According to DFT-PBEsol, LaMnSi2 in Cmcm, #63 has a mean density of states in a window of roughly ±0.2 eV centred on EF of 0.443 states/eV per atom, a spin polarisation near the Fermi level of -21.52 % and a maximum local spin moment of 1.788 Bohr magnetons. In the lab, it shows an ordered moment of 2.07 μB (for Mn, give or take 0.19, at 2 K, by neutron diffraction, on a powder).
According to DFT-PBEsol, a (010) slab of TiTaGe2 in Amm2, #38 (4.5 Å film) has a mean density of states in a window of roughly ±0.2 eV centred on EF of 1.021 states/eV per atom.
At the DFT-PBEsol level, a (010) slab of ordered NiGe0.5Si0.5 in P21/m, #11 (6.8 Å film) shows a mean density of states in a window of roughly ±0.2 eV centred on EF of 0.431 states/eV per atom.
According to optB88-vdW, the (110) surface of CoPd in Pmmm (4.2 Å film) has a mean density of states in a window of roughly ±0.2 eV centred on EF of 0.956 states/eV per atom, a spin polarisation near the Fermi level of -60.00 % and a maximum local spin moment of 1.883 Bohr magnetons.
At the vdW-DF-cx level, HfZrN2 in P-6m2 shows a mean density of states in a window of roughly ±0.2 eV centred on EF of 0.256 states/eV per atom and an average vF of 6.391 10⁵ m/s.
According to DFT (LDA), PbSiGe2 in Pmn21 has a mean density of states in a window of roughly ±0.2 eV centred on EF of 0.125 states/eV per atom.
At the DFT-r2SCAN level, a (100) film of Y2Ni2Ge (about 8 Å thick (on the ordered crystal's own axes), with Cu for the outermost Ni) shows a mean density of states in a window of roughly ±0.2 eV centred on EF of 0.690 states/eV per atom.
According to DFT-PBEsol, a (100) slab of lutetium nickel borocarbide in I4/mmm, #139 (6.8 Å film) has a mean density of states in a window of roughly ±0.2 eV centred on EF of 0.481 states/eV per atom.
At the r2SCAN+SOC level, a freestanding sheet of ordered W0.5Mo0.5Te2 in Pmn21, #31 (3 layers) shows a mean density of states in a window of roughly ±0.2 eV centred on EF of 0.193 states/eV per atom.
At the DFT-PBE level, the (010) surface of HfMoSi in Pnma (3.5 Å film) shows a mean density of states in a window of roughly ±0.2 eV centred on EF of 0.738 states/eV per atom.
At the DFT-r2SCAN level, a (100)-oriented film of ordered Zr0.5Ti0.5Si (about 7 Å thick (on the ordered crystal's own axes), with Ta for the outermost Ti) (remark: doubtful: the average over energy may be far from the value at the Fermi level itself, and can even change the other way) shows a mean density of states in a window of roughly ±0.2 eV centred on EF of 0.579 states/eV per atom.
According to rev-vdW-DF2, FeAlO2Cl2 in Pmm2 (remark: not the ground state) has a mean density of states in a window of roughly ±0.2 eV centred on EF of 0.572 states/eV per atom, a spin polarisation near the Fermi level of -33.70 % and a maximum local spin moment of 3.405 Bohr magnetons.
At the r2SCAN+D3(BJ) level, HfTaS2Te2 in P2/m, #10 shows a mean density of states in a window of roughly ±0.2 eV centred on EF of 0.443 states/eV per atom.
At the DFT-PBE level, the (110) surface of Mn2NiZn in P4/mmm (6.2 Å film) shows a mean density of states in a window of roughly ±0.2 eV centred on EF of 0.605 states/eV per atom, a spin polarisation near the Fermi level of -27.87 % and a maximum local spin moment of 3.739 Bohr magnetons.
According to DFT-r2SCAN, the (110) surface of TiFe in Pm-3m (16.5 Å film) has a mean density of states in a window of roughly ±0.2 eV centred on EF of 0.478 states/eV per atom.
At the DFT-PBEsol level, LaIrSi3 in I4mm, #107 shows a mean density of states in a window of roughly ±0.2 eV centred on EF of 0.327 states/eV per atom.
According to DFT-PBE, the (111) surface of vacancy-ordered double perovskite Rb2WCl6 in Fm-3m (5.7 Å film) has a mean density of states in a window of roughly ±0.2 eV centred on EF of 1.312 states/eV per atom.
According to DFT (LDA), a (001) slab of body-centered cubic potassium (10.4 Å film) (remark: doubtful: the k-mesh, or the interpolation on it, may be too coarse) has a mean density of states in a window of roughly ±0.2 eV centred on EF of 1.063 states/eV per atom.
According to AM05, L10 NiZn in P4/mmm has a mean density of states in a window of roughly ±0.2 eV centred on EF of 0.313 states/eV per atom.
At the WC level, a (001) slab of chromium monoboride in Cmcm, #63 (4.4 Å film) (remark: doubtful) shows a mean density of states in a window of roughly ±0.2 eV centred on EF of 1.229 states/eV per atom.
According to PBE+SOC, a (110)-oriented film of titanium hydride (about 8 Å thick, with Lu for the outermost Ti) has a mean density of states in a window of roughly ±0.2 eV centred on EF of 0.443 states/eV per atom.
According to revPBE, a (010) slab of YCoC2 in Amm2, #38 (9.0 Å film) (remark: doubtful) has a mean density of states in a window of roughly ±0.2 eV centred on EF of 0.377 states/eV per atom.
At the DFT-PBE level, the (110) surface of Zr2PdZn in P4/mmm (4.8 Å film) shows a mean density of states in a window of roughly ±0.2 eV centred on EF of 1.514 states/eV per atom.
According to PBE+SOC, a (110)-oriented film of cesium (about 8 Å thick, with Rb for the outermost Cs) has a mean density of states in a window of roughly ±0.2 eV centred on EF of 0.768 states/eV per atom.